Within DFT (PBE), CoAg (space group R-3m) (pressurized to 12 GPa) is found to have a total DOS at the Fermi energy of 1.045 states/eV per atom, an average vF of 3.525 10⁵ m/s, a spin polarisation near the Fermi level of -72.35 % and a largest on-site spin moment of 1.730 Bohr magnetons.
GaVC2 (space group R3m) was studied in DFT (PBE) (remark: without LO-TO splitting), where its ω_max(Γ) equals 782 cm-1.
Within SevenNet-l3i5 (machine-learned potential), TiVO4 (space group I-4m2) is found to have a lowest optical phonon frequency at Γ (imaginary shown as negative) of 20.00 cm-1.
A 2D slab of lead selenide (+2.4% equibiaxial in-plane strain) was studied in DFT (PBE), where its hole effective mass (harmonic mean over directions) equals 0.159 m_0, its energy difference ΔE with respect to the unstrained lattice equals 11.19 meV per atom and its mean in-plane stress (σxx + σyy)/2 (negative in compression) equals 1.481 N/m.
aluminum arsenate (space group I-4) was studied in vdW-DF-C09 (remark: without LO-TO splitting), where its ω_max(Γ) equals 834 cm-1.
Within rSCAN, Pt4Ni2Ge2Si (space group Amm2) (under biaxial strain of -3% in the (001) plane, other dimensions fixed) is found to have an electronic density of states near the Fermi level (within about 0.2 eV) of 0.202 states/eV per atom.
BaSrW2O8 (space group I-4) was studied in DFT-LDA, where its polycrystalline shear modulus in the Voigt-Reuss-Hill approximation equals 30.40 GPa, its Young's modulus (Voigt–Reuss–Hill average) equals 80.76 GPa, its C11 equals 122.7 GPa, its C12 equals 78.98 GPa and its C13 equals 53.55 GPa.
Within DFT (PBEsol), TiPtSi (space group Pnma) (-2% biaxial strain in the (010) plane) (remark: without LO-TO splitting) is found to have an ω_max(Γ) of 469 cm-1.
Within DFT (PBEsol), 33R-silicon carbide (space group R3m) ([11-20] axis strained by +3%, remaining dimensions unchanged) is found to have a calculated direct band gap of 2.943 eV. When unstrained SiC (3C, F-43m) is measured, the smallest direct gap is 6.0 eV (298 K).
Within r2SCAN meta-GGA, orthorhombic sodium tetrafluoroborate is found to have an atomic volume of 11.6 Å³ per atom. When it is measured, the volume is 12.11 Å³/atom (diffraction).
Within DFT (PBE), Ge3SiO8 (space group Immm) (-1.2% uniaxial strain parallel to [100]) is found to have a cell parameter a of 5.638 angstrom, a cell parameter along the b axis of 6.280 angstrom, a lattice constant c of 6.298 angstrom, a mass per unit volume of 5.570 g/cc, an average nearest-neighbour interatomic distance of 1.838 angstrom and a shortest Si–X distance (X in the first shell) of 1.786 angstrom.
Within DFT (PBE), HfSi4Ge5 (space group Cm) is found to have an E_f of 0.17 eV per atom.
Ni3In2 (space group R-3m) (strained +3.6% in shear between [11-20] and [1-100]) was studied in DFT (PBEsol), where its electronic density of states near the Fermi level (within about 0.2 eV) equals 0.519 states/eV per atom.
Within r2SCAN meta-GGA, ZrTa7C8 (space group I4/mmm) (remark: doubtful) is found to have an electronic density of states near the Fermi level (within about 0.4 eV) of 0.278 states/eV per atom.
Within DFT (PBEsol), Sn3P2 (space group Pn-3m) (remark: doubtful: the k-mesh, or the interpolation on it, may be too coarse) is found to have an electronic density of states near the Fermi level (within about 0.2 eV) of 0.307 states/eV per atom.
Within GW (G₀W₀@PBE), NaYGe2O6 (space group P4/mmm) (pressurized to 8 GPa) is found to have a calculated direct band gap of 4.594 eV.
Ga2NP (space group P-6m2) was studied in PBE+D3(BJ), where its mass per unit volume equals 3.940 g/cc, its average nearest-neighbour interatomic distance equals 2.091 angstrom, its cell parameter a equals 3.622 angstrom and its mean bond length between the Ga site and its 3 nearest neighbours equals 2.091 angstrom.
Li2Y (space group Fd-3m) was studied in DFT (PBEsol), where its calculated electronic band gap equals 0.00 eV.
CdVAsO6 (space group P-1) was studied in DFT (PBEsol) (remark: doubtful), where its hole effective mass (harmonic mean over directions) equals 1.289 m_0.
Ba3Ga3Si2NbO14 (space group P321) was studied in DFT-LDA, where its calculated electronic band gap equals 3.62 eV.
AuBiS2 (space group P3m1) was studied in HSEsol, where its calculated electronic band gap equals 0.00 eV.
Sn3GeS4 (space group Cm) was studied in DFT-LDA (remark: without LO-TO splitting), where its ω_max(Γ) equals 284 cm-1.
Mo4HgPb (space group C2/m) (pressurized to 12 GPa) was studied in SevenNet-l3i5 (machine-learned potential), where its atomic volume equals 16.9 Å³ per atom.
Within MACE-MPA-0 (machine-learned potential), Li3Ge (space group Fm-3m) is found to have an atomic volume of 15.1 Å³ per atom.
Within DFT (PBE), Mn2P (space group P-62m) (spins ferromagnetic) is found to have a net magnetization of 1.17 Bohr magnetons per atom.
BaMn2Bi2 (space group I4/mmm) (using the BaMn2Sb2 cell parameters) was studied in DFT (PBEsol), where its average nearest-neighbour interatomic distance equals 2.854 angstrom and its mean bond length between the Bi site and its 4 nearest neighbours equals 2.684 angstrom.
Within HSE06@PBE, PbGeC2 (space group P-4m2) (+2% uniaxial strain parallel to [110]) is found to have a calculated direct band gap of 1.023 eV.
W2MoN3 (space group Amm2) was studied in BLYP, where its electronic density of states near the Fermi level (within about 0.2 eV) equals 0.576 states/eV per atom.
W4S3Se5 (space group Cm) (biaxial ε∥ = -0.75%, (100) plane) was studied in GFN1-xTB (tight binding), where its atomic volume equals 17.8 Å³ per atom.
Within DFT (PBEsol), MgPtTiO4 (space group Imma) (+1% uniaxial strain parallel to [001]) is found to have an atomic volume of 11.9 Å³ per atom.
MnNiP (space group P-62m) (-1.6% biaxial strain in the (11-20) plane) was studied in PET-OMat-S (machine-learned potential), where its energy difference ΔE with respect to the unstrained lattice equals 4.706 meV per atom and its average of the two in-plane principal stresses (tension taken as positive) equals -4.272 GPa.
CaNi5 (space group P6/mmm) was studied in DFT-LDA, where its electronic density of states near the Fermi level (within about 0.2 eV) equals 1.318 states/eV per atom and its largest on-site spin moment equals 0.001 Bohr magnetons.